First-principles data

The (111) surface plane of NiGe2 [Fm-3m] (13.1 Å film) was studied in GAM, where its work function equals 4.2 eV.

The (100) surface plane of Y2Mo2Ge2C [C2/m] (4.6 Å film) was studied in HSE06, where its work function equals 3.5 eV.

Sr4Ca2Pt3Li3 [P1] was studied in HSE06, where its formation energy equals -0.5 eV/atom.

The neutral hydrogen interstitial in BeHg3S4 [Cm] (32-atom cell, from the pure elements) was studied in r2SCAN, where its formation energy equals 0.9 eV.

In2Al3GaTe5Se [Cm] was studied in rev-vdW-DF2, where its mean electron effective mass equals 0.19 m_e.

Mg2Sc3Hf [P4/mmm] was studied in PET-MAD-S 1.6 (machine-learned potential), where its bulk modulus equals 53 GPa.

Within HSE03+SOC, tungsten replacing niobium in NbB3 [C2/c] (25% W) is found to have a density of states within about 0.4 eV of the Fermi level of 0.224 states/eV per atom.

Rh3Cu7 [C2/m] was studied in r2SCAN, where its lattice constant a equals 13.19 Å, its lattice constant b equals 3.668 Å, its lattice constant c equals 5.175 Å, its density equals 10.20 g/cm³, its mean distance to the nearest neighbour equals 2.563 Å and its β of the conventional cell equals 101.5 °.

Within PET-OMAD-S (machine-learned potential), Ti2Mo3Si4 [P21/c] is found to have a lowest optical phonon at the zone centre (negative if imaginary) of 109.4 cm⁻¹.

Niobium replacing cadmium in CdIn2O4 [I41/amd] (1 in 4) was studied in r2SCAN, where its lattice constant a equals 6.590 Å, its lattice constant c equals 9.337 Å, its mean distance from the doped site to its 4 nearest neighbours equals 1.887 Å and its change in volume per atom equals 3.292 %.

Within HSEsol, ZrSnSe4 [P2/c] is found to have a computed band gap of 0.9 eV.

Within r2SCAN+SOC, the (100) surface of CsRbPdSe2 [Imm2] (15.3 Å film) (remark: doubtful: it includes the strain energy of another functional's geometry) is found to have a surface energy of 0.6 J/m2.

Within LDA, an isolated sheet of H2CoO2 [P-3m1] (2 layers) is found to have a density of states within about 0.2 eV of the Fermi level of 0.873 states/eV per atom, a spin polarisation near the Fermi level of -99.94 % and a largest spin moment on one atom of 2.550 μB.

Within HSE06, Ba2InO3F [P4/nmm] is found to have a volume of 17 Å³/atom.

Within r2SCAN0+SOC, Lu2Si2O7 [C2/m] is found to have a computed widest gap near the Fermi level of 7.563 eV and a computed gap between filled and empty levels of 7.563 eV. In the lab, it shows an optical gap of 7.15 eV (10 K, exciton peak in synchrotron VUV luminescence excitation).

Zn5Te3Se2 [C2] was studied in PBEsol, where its highest zone-centre vibration of the computed cell equals 212.1 cm⁻¹ and its hole mass (harmonic mean over directions) equals 0.213 m_e.

The neutral oxygen interstitial in Hf6NbC7 [R-3m] (42-atom cell) was studied in r2SCAN, where its density of states within about 0.4 eV of the Fermi level equals 0.180 states/eV per atom.

NbW2Mo3 [Cmmm] was studied in r2SCAN+D3(BJ)-ATM, where its density of states within about 0.2 eV of the Fermi level equals 0.444 states/eV per atom.

K3DyV2O8 [P-3m1] was studied in HISS (remark: not the ground state), where its computed gap between filled and empty levels equals 5.816 eV and its largest spin moment on one atom equals 4.924 μB.

Within PBEsol, a neutral V vacancy (site 1 of 3) in V5Mn6Al [Immm] (24-atom cell, from the pure elements) (remark: doubtful) is found to have a formation energy of 4.0 eV.

Within r2SCAN+SOC, gallium replacing tin in PdAu2Sn3 [R-3c] (16.7% Ga) is found to have a density of states within about 0.4 eV of the Fermi level of 0.349 states/eV per atom.

A (100)-oriented slab of CoCu2Al4 (about 12 Å thick (on the ordered crystal's own axes), with In for the outermost Al) was studied in HSEsol, where its work function equals 4.0 eV.

Hf3S2Se3Te [Cm] was studied in HSE06+D3, where its lattice constant a equals 14.26 Å, its lattice constant b equals 3.733 Å, its lattice constant c equals 9.225 Å, its density equals 6.885 g/cm³, its mean distance to the nearest neighbour equals 2.607 Å and its β of the conventional cell equals 108.7 °.

Within MACE-MPA-0 (machine-learned potential), Pb substituting for Ga in Ta10Ga6C [P-31m] (1 in 12) is found to have a substitution energy of 2.4 eV.

Within BLYP, a neutral O interstitial in TiIrP [Pnma] (24-atom cell, from the pure elements) (remark: doubtful: it includes the strain energy of another functional's geometry) is found to have a formation energy of -0.1 eV.

Within MACE-MPA-0 (machine-learned potential), iridium replacing tungsten in W2B [I4/mcm] (1 in 16) is found to have a substitution energy of 0.2 eV.

Tellurium replacing sulfur in CdI2-type SiS2 (1 in 48) was studied in rVV10, where its lattice constant a equals 3.338 Å, its lattice constant c equals 5.893 Å, its mean distance from the doped site to its 3 nearest neighbours equals 2.642 Å and its change in volume per atom equals 1.594 %.

A neutral uranium vacancy in Ba2CaUO6 [P21/c] (40-atom cell, from the pure elements) was studied in PBEsol, where its formation energy equals 21.3 eV.

The (001) surface plane of Sc5ZrRu6 [Immm] (6.7 Å film) was studied in HISS, where its work function equals 4.3 eV.

The (110) surface plane of Ni8P [I4/mmm] (10.3 Å film) was studied in r2SCAN (remark: doubtful), where its surface energy equals 2.6 J/m2.

A neutral tantalum vacancy (site 1 of 2) in ordered Ta0.375Nb0.625P [P1] (32-atom cell, from the pure elements) was studied in PET-OMAD-S (machine-learned potential), where its formation energy equals 3.7 eV.

The (001) surface plane of Mg4In4Sn [I4/mmm] (4.4 Å film) was studied in r2SCAN, where its surface energy equals 0.6 J/m2.